Computed values

r2SCAN+U predicts that Mn2CuAc3O9 in P-3m1 has a copper electric field gradient (V_zz) of 0.05 ×10²¹ V/m², a η_Q(Cu) of 0.00, an absolute value of eQV_zz/h at the copper nucleus of 0.259 MHz, a frequency of the uppermost Cu NQR line of 0.129 MHz, a manganese electric field gradient (V_zz) of -0.08 ×10²¹ V/m² and a η_Q(Mn) of 0.00.

r2SCAN shifted to the HSE06 gap gives V2Cu2BaO8 in P-1 an energy at which direct absorption first reaches 1 per micrometre of 3.68 eV, a calculated absorption onset energy minus bandgap of 0.04 eV, an energy at which direct absorption first reaches 10 per micrometre of 3.69 eV, a direct optical absorption coefficient α at λ = 589 nm of 0.00 per μm and an ideal solar cell efficiency for a 0.5 μm thick absorber with direct absorption only of 0.6 %.

DFT-r2SCAN gives MnNdB4 in Pbam a ⟨q_Bader⟩(Nd) of 1.60 e, a ⟨q_Bader⟩(Mn) of 0.74 e and a ⟨q_Bader⟩(B) of -0.58 e.

r2SCAN+rVV10 predicts that C8H16N6O6S2 in P-1 has an average Bader volume per C atom of 9.1 Å^3, an average Bader volume per H atom of 3.5 Å^3, an average Bader volume per O atom of 17.7 Å^3, an average Bader volume per N atom of 16.4 Å^3 and an average Bader volume per S atom of 5.2 Å^3.

DFT-HSE06 predicts that V2O11Se3 in P21/c has a calculated bandgap of 3.3 eV.

r2SCAN shifted to the HSE06 gap predicts that AlBeH5 in P21 has an index of refraction at 589 nm for light polarized 16° from the c-axis of 1.82, a refractive index at 589 nm for light polarized at 13° to a of 1.84 and a refractive index at 589 nm for light polarized along b of 1.87.

DFT-r2SCAN predicts that Ca8RuIn2 in C2/m has an average volume per atom of 31 Å³/atom.

DFT-r2SCAN predicts that BiSrO3 in R-3c has a density of states at the Fermi energy of 0.18 per eV per atom.

DFT-r2SCAN gives EuC2 in C2/c a density of states at the Fermi energy of 0.63 per eV per atom.

DFT-r2SCAN predicts that ScPt2Sn in P63/mmc has a calculated bandgap of 0.0 eV.

r2SCAN+rVV10 predicts that C7H9AuN4S2 in P-1 has an average Bader volume per Au atom of 26.7 Å^3, an average Bader volume per C atom of 10.2 Å^3, an average Bader volume per N atom of 16.3 Å^3, an average Bader volume per H atom of 5.9 Å^3 and an average Bader volume per S atom of 26.8 Å^3.

DFT-r2SCAN gives Nb2TiSi6 in C222 an unscreened Drude plasma energy of 3.82 eV, a lowest of the three principal unscreened plasma energies of 3.46 eV, a lowest volume plasmon energy E_p of 20.30 eV, a solar absorptivity of the opaque material of 50 %, a fraction of daylight transmitted by a 10-nm-thick film of 18 % and a spectral extent of optical hyperbolicity of 0.00 eV.

r2SCAN+rVV10 gives InAgTeSe in Cc a ratio of bulk to shear moduli (K/G) of 3.68, a longitudinal wave speed c_L of 3.36 km/s, a shear wave velocity of 1.50 km/s, an average sound speed v_avg of 1.69 km/s, a Debye temperature θ_D of 161 K and a minimum lattice contribution to the thermal conductivity of 0.36 W m-1 K-1.

GW (G0W0@r2SCAN) predicts that SnMgN2 in I-42d has a calculated bandgap of 2.4 eV. Experimentally, SnMgN2 (alloy, Fm-3m) has a band gap of 2.3 eV.

DFT-r2SCAN gives ZnBeCr4S8 in F-43m a ⟨q_Bader⟩(Zn) of 0.98 e, a ⟨q_Bader⟩(Be) of 1.68 e, a ⟨q_Bader⟩(Cr) of 1.42 e and a ⟨q_Bader⟩(S) of -1.04 e.

r2SCAN shifted to the HSE06 gap predicts that BiTiNbO6 in P-31c has a RI (long-wavelength limit) of 2.38, an ε_inf of 5.67, a RI at 589 nm of 2.49, a birefringence in the long-wavelength limit of 0.056, a birefringence Δn at 589 nm of 0.053 and an Abbe number (ν_d) of 16.